Simulation summary

When La4N2Se3 in C2/c is calculated with N12-SX, the theoretical E_g (direct) is 2.482 eV. We ran LDA on CaAl2Te4 in P4/nbm (+0.5% biaxial strain in the (001) plane) and found that its theoretical E_g (direct) is 1.317 eV. When AlInP2 in R3m, no. 160 (under biaxial strain of +2% in the (11-20) plane) is calculated with evGW0@r2SCAN, the theoretical E_g (direct) is 2.023 eV. Measurements on Al0.5In0.5P (alloy, F-43m) find a smallest direct gap of 2.61 eV (film, 6e+17 carriers per cm³, p-type cladding layer in laser structure, photoreflectance). When YAgSn2S4 in P2/m (-2% uniaxial strain along [001]) is calculated with PBEsol, the theoretical E_g (direct) is 0.595 eV. We ran HLE16 on B2O6PtSr in R-3, no. 148 (P = 2 GPa) and found that its theoretical E_g (direct) is 2.344 eV. We ran DD-RSH-CAM+SOC on AgLu2Sc3Se8 in R3m, no. 160 and found that its theoretical E_g (direct) is 2.583 eV. We ran DD-RSH-CAM on AlBiO2S in P4mm, no. 99 and found that its theoretical E_g (direct) is 4.370 eV. We ran r2SCAN on GeMgN2 in R-3m, no. 166 (uniaxial strain ε = +1% along [11-20]) and found that its theoretical E_g (direct) is 3.398 eV. In experiments on GeMgN2 (Pna21), the band gap is 4.28 eV (film, optical transmittance).